Computed values

crystal & space group & method & result & measured \\
\hline
ThPtAsN & P4/nmm & r2SCAN, from the Fermi surface & mean plasma frequency 3.99 eV & - \\
YNiCuSi$_{2}$ & I$\bar{4}$m2 & r2SCAN & density 5.86 g/cm³; energy above competing phases 6 meV/atom; cohesive energy 5.15 eV/atom; states at Fermi level 0.36 per eV per atom & - \\
CeNbO$_{4}$ & C2/c & HSE06 & calculated least direct gap 2.91 eV & optical gap 3.25 eV (from a fit with excitons, not a Tauc plot, at room temperature, by diffuse reflectance, on a powder) \\
Rb$_{2}$AuSb & Cmcm & r2SCAN+rVV10 & energy of formation -0.58 eV/atom & - \\
CaSm$_{3}$C & R3m & PBEsol with Hubbard-I f levels & calculated gap in the Hubbard-I limit, where it is zero or a 4f level sets it 0.0 eV & - \\
Eu$_{2}$PCl & R$\bar{3}$m & r2SCAN & volume 27.2 Å³/atom & - \\
MnV$_{3}$O$_{6}$ & P1 & r2SCAN+U & largest atomic moment 4.07 μB; magnetisation 0.00 T; lead of parallel spins over the best other order -15 meV per magnetic atom & - \\
MnRhAs & P$\bar{6}$2m & PBE & energy of formation -0.32 eV/atom & - \\
(PCl$_{3}$)(BrCl) & P1 & r2SCAN+D4 & volume 31.9 Å³/atom & - \\
TlPb$_{2}$LuS$_{4}$ & Cmmm & r2SCAN+rVV10 & bulk modulus 59 GPa & - \\
PdPtTe$_{2}$ & R3m & r2SCAN+rVV10 & energy of formation -0.32 eV/atom & - \\
Sb2O3 & P42/m & PBE & density 5.93 g/cm³; cohesive energy 4.10 eV/atom & Sb2O3 (phase not stated): density 5.67 g/cm³ (printed as specific gravity), cohesive energy 4.0547 eV per atom (0 K) \\